Computed values

compound & space group & system & method & remark & result & lab value \\
\hline
rock-salt TiC & Fm-3m & - & revPBE & - & ΔHf -0.79 eV/atom & formation enthalpy -184.6 kJ/mol (298 K) \\
Cd2SiO4 & Fddd & - & r2SCAN+D4 & - & C33 295 GPa; C44 23.9 GPa; C66 43.1 GPa & - \\
D8₈ Mn5Si3 & - & - & BEEF-vdW & - & a-axis length 6.925 Å; cell parameter along the c axis 4.810 Å & a = 6.91, c = 4.814 Å (diffraction) \\
SnCdNa2S4 & C2 & - & HSE06 hybrid DFT & - & volume 27.1 Å^3/atom & - \\
L21 MnRu2Si & - & - & PBE0 & - & volume 12.8 Å^3/atom & - \\
cubic perovskite MnKF3 & Pm-3m & - & DFT-LDA & - & spin magnetic moment of Mn 3.97 μ_B & ordered moment 5 μB (perovskite, for Mn) \\
Heusler Pd2LiGe & - & - & vdW-DF3-opt2 & - & ΔHf -0.59 eV/atom & - \\
face-centered cubic Ag & - & - & rVV10 & - & G_iso 26.4 GPa; polycrystalline elastic modulus E 72.4 GPa; Poisson's ratio of a randomly oriented polycrystal 0.370; C11 112 GPa; C12 83.7 GPa; C13 83.7 GPa & shear modulus 30.3 GPa (fcc), Young's modulus 75 GPa (293 K), Poisson's ratio 0.37 (polycrystal, 295 K), C11 124 GPa (A1, single crystal, 298 K, adiabatic), C12 97.3 GPa \\
rock-salt NaBr & - & - & vdW-DF3-opt2 & without LO-TO splitting & maximum zone-center phonon frequency (no LO-TO splitting) 143 1/cm & NaBr (Fm-3m): highest zone-centre phonon 135 cm⁻¹ (film, far-infrared transmission) \\
Bi2Mg2Ca & P-3m1 & - & r2SCAN0 & - & volume 29.8 Å^3/atom & volume 29.57 Å³/atom (173 K, diffraction) \\
BiTeCl & P63mc & - & vdW-DF2 & - & ΔHf -0.70 eV/atom & formation enthalpy -165 kJ/mol, or -0.571 eV per atom (give or take 0.023, at 298 K, from vapour pressures) \\
defect chalcopyrite In2CdTe4 & - & - & BLYP & - & ΔHf -0.46 eV/atom & - \\
MnHoO3 & P63cm & - & RPBE & - & C33 289 GPa; C44 81.9 GPa; C66 53.3 GPa & - \\
SnVFe2 & Fm-3m & - & PBE+D3 & - & volume 13.1 Å^3/atom & volume 13.23 Å³/atom (diffraction) \\
tetragonal CsO2 & - & - & PBE+D3 & - & ΔHf -0.94 eV/atom & formation enthalpy -286.2 kJ/mol (single crystal, 298 K) \\
SrGa2O4 & P21/c & - & PBE+D3 & - & volume 14.5 Å^3/atom & volume 14.42 Å³/atom (diffraction) \\
AlCl3 & C2/m & - & rev-vdW-DF2 & - & ΔHf -1.72 eV/atom & formation enthalpy -704.2 kJ/mol (298.15 K) \\
Zn4Si2O7(OH)2·H2O & Imm2 & - & r2SCAN0 & - & ΔHf -1.96 eV/atom & formation enthalpy -3865 kJ/mol for Zn4Si2H4O10, or -2.003 eV/atom (298.15 K, melt solution calorimetry) \\
B2 TlCl & - & - & r2SCAN+D4 & - & ω_max(Γ) with LO-TO splitting 163 1/cm; longitudinal-optical (LO) phonon frequency at the Brillouin zone center 163 1/cm & zone-centre LO phonon 158 cm⁻¹ (infrared reflectivity oscillator fit) \\
perovskite KCoF3 & Pm-3m & - & r2SCAN+U & the highest of several; with HSE06's ε∞ & longitudinal-optical (LO) phonon frequency at the Brillouin zone center 527 1/cm & - \\
spinel Si3N4 & - & - & vdW-DF-cx & - & ΔHf -1.15 eV/atom & formation enthalpy -776 kJ/mol (powder, oxide melt drop solution calorimetry) \\
Bi12SiO20 & I23 & on the r2SCAN structure & HSE06 hybrid DFT & - & calculated Eg 3.63 eV & optical gap 3.25 eV (at an unstated temperature, by spectroscopic ellipsometry, on a single crystal) \\
Mn3O4 & I41/amd & - & AM05 & without LO-TO splitting & maximum zone-center phonon frequency (no LO-TO splitting) 592 1/cm & highest zone-centre phonon 660 cm⁻¹ (tetragonal spinel, single crystal, 300 K, Raman scattering) \\
monoclinic CuF2 & P21/c & - & PBE0 & - & spin magnetic moment of Cu 0.82 μ_B & ordered moment 0.75 μB (monoclinic distorted rutile, for Cu, neutron powder diffraction) \\